DFT results

When a (0001) film of Ni (about 8 Å thick, with Fe for the outermost Ni) is calculated with WC, the net moment is 1.57 μB per atom. We ran PBE+D3+U on Zn-site Ag in ZnSiN2 (#156) (11.1% Ag) (remark: doubtful: the moment doesn't fit the electron count, so bands are partly filled on this k-mesh) and found that its net spin moment of the cell is 0.780 μB and its largest spin moment on one atom is 0.101 μB. When a (100) slab of Ti-W compound TiW3 (#12) (8.9 Å film) is calculated with DFT (LDA), the density of states within about 0.2 eV of the Fermi level is 0.996 states/eV per atom. When Bi substituting for Sn in half-Heusler ScAuSn (F-43m) (1 in 8) is calculated with PET-OMat-S (machine-learned potential), the substitution energy is 0.80 eV. When a (10-10) slab of zirconium germanide (ZrGe) (#194) (13.2 Å film) is calculated with DFT-PBE, the mean distance to the nearest neighbour is 2.744 Å, the distance between the film's outermost nuclei is 11.78 Å and the shortest distance between two atoms is 2.719 Å. When a sheet of alpha-SnSe (Pnma) (1 layer) is calculated with r²SCAN+rVV10, the electron affinity is 3.32 eV. Experiment gives SnSe (orthorhombic (GeS-type, Pnma)) an electron affinity of 4.03 eV ((100) face, photoemission plus optical absorption). We ran DFT-PBEsol on Si2CO6 (#5) and found that its bulk modulus is 81 GPa. When a freestanding sheet of alpha-SnO (#129) (2 layers) is calculated with DFT (LDA), the electron affinity is 3.71 eV. In experiments on SnO (P4/nmm), the electron affinity is 3.8 eV (printed film about 4 nm thick, UPS). When BaSr2Ti3O9 (P-3m1) is calculated with SevenNet-0 (machine-learned potential), the transverse speed of sound in a polycrystal is 4.308 km/s and the elastic Debye temperature is 612.5 K. When the PbSi2C3 (100) surface (#44) (4.9 Å film) is calculated with DFT-PBE, the surface energy is 1.79 J/m². When a (001) slab of cobalt tungsten phosphide (CoWP) (#62) (10.1 Å film) is calculated with DFT-PBE, the surface energy is 2.40 J/m². When the (100) surface of TiMoC (I-4m2) (4.2 Å film) is calculated with DFT (r2SCAN), the work function is 3.95 eV.